First-principles data

Al2Ge2O7 (C2/c) / r2SCAN / atomic volume: 11.5 Å3/atom; vs lab value: volume 11.39 Å³/atom (diffraction)
Zr5NbB4C (C2/m) / r2SCAN+SOC / density of electronic states g(E) within roughly 0.4 eV on either side of the Fermi level: 0.392 states/eV per atom
Sr4Zn3Si (strontium zinc silicide) (Pmm2) / r2SCAN / density of electronic states g(E) within roughly 0.4 eV on either side of the Fermi level: 0.691 states/eV per atom
enargite-type Cu3SbS4, substitutional I on the S site (site 3 of 3), site fraction 1/16 / r2SCAN / ΔE_sub: 0.76 eV
tetragonal SrTiO3, substitutional Mg on the Ti site, site fraction 1/8 / PBEsol / ΔE_sub: 6.11 eV
TiMo5IrAg (Pmm2), Cd substituting for Ag, 1 in 4 / HSE06 / density of electronic states g(E) within roughly 0.4 eV on either side of the Fermi level: 0.704 states/eV per atom
MoAl5 intermetallic (P6322), substitutional Sb on the Mo site, site fraction 1/8 / PET-OMAD-S (machine-learned potential) / ΔE_sub: 3.49 eV
TiAl intermetallic (Pmma), substitutional Zr on the Ti site (next to 6 Al and 6 Ti), site fraction 1/16 / r2SCAN+rVV10 / density of electronic states g(E) within roughly 0.4 eV on either side of the Fermi level: 0.921 states/eV per atom
MnFeCoNi intermetallic (I-4m2), (100) facet, film thickness 6.9 Å / r2SCAN (remark: doubtful: it includes the strain energy of another functional's geometry) / γ_surf: 1.74 J m-2
CoNi4 intermetallic (R-3m), (10-11) facet, film thickness 8.5 Å / r2SCAN / density of electronic states g(E) within roughly 0.2 eV on either side of the Fermi level: 1.044 states/eV per atom / spin polarisation near the Fermi level: -71.35 % / maximum site-projected spin moment: 2.026 Bohr magnetons
Ti2NbSn (Ama2), (110) surface, 6.4 Å film / HSE06 / computed VBM–CBM gap: 0.00 eV
PbAl2ZrO6 (P-3m1), (10-10) surface, 6.0 Å film / HSE06 / mean NN distance: 1.881 angstrom / slab thickness between the outermost nuclei: 5.131 angstrom / smallest interatomic separation: 1.684 angstrom
PuPt2 (Fd-3m), neutral Pt vacancy, 24-atom cell / PBEsol / average displacement of first-nearest-neighbor atoms away from the defect site: -0.084 angstrom / maximum change in position of a host atom: 0.091 angstrom
MgNbCo2, (110) film, about 9 Å thick, with Ir for the outermost Co / HSE06 / WF: 4.32 eV
Ni7Cu3 intermetallic (C2/m) / PBEsol / lowest zone-center optical phonon frequency (negative if imaginary): 120.5 cm-1
Hf3S5Te (P31m) / mBEEF / reciprocal of the direction-averaged inverse hole effective mass: 0.414 m₀
NdOBr(100) surface (P4/nmm), film thickness 4.0 Å / PBEsol / ionisation energy: 4.93 eV
NaAu3Co4O8 (sodium gold cobalt oxide) (Imm2) / r2SCAN+rVV10 (remark: doubtful: it includes the strain energy of another functional's geometry) / excess enthalpy over a mechanical mixture of P63/mmc AuCoO2 and P63/mmc NaCoO2: 52.80 meV per atom
Cr3Si-type Nb3Sb, neutral Nb vacancy, 32-atom simulation cell, Sb-rich chemical potentials / optB88-vdW (remark: doubtful: it includes the strain energy of another functional's geometry) / formation energy E_f: 1.78 eV
Sr2NbSbO7 (Cm) / r2SCAN (remark: doubtful) / average electron effective mass: 3.17 m₀
Ti4InBiN2 (titanium indium bismuth nitride) (P-6m2), substitutional O on the N site, site fraction 1/8 / HSE06 / density of electronic states g(E) within roughly 0.4 eV on either side of the Fermi level: 0.443 states/eV per atom
CaCuBi intermetallic (Pnma) / PBEsol / atomic volume: 23.0 Å3/atom
La2Zn5Sn intermetallic (P21/m), neutral Zn antisite on the Sn site, relative to the pure elements, supercell of 32 atoms / PBEsol / formation energy E_f: 1.28 eV
stannite Cu2CdSnTe4, substitutional Fe on the Cd site, site fraction 1/4 / PBEsol (remark: doubtful: the moment doesn't fit the electron count, so bands are partly filled on this k-mesh) / net magnetic moment of the simulation cell (spin only): 3.852 Bohr magnetons / maximum site-projected spin moment: 2.953 Bohr magnetons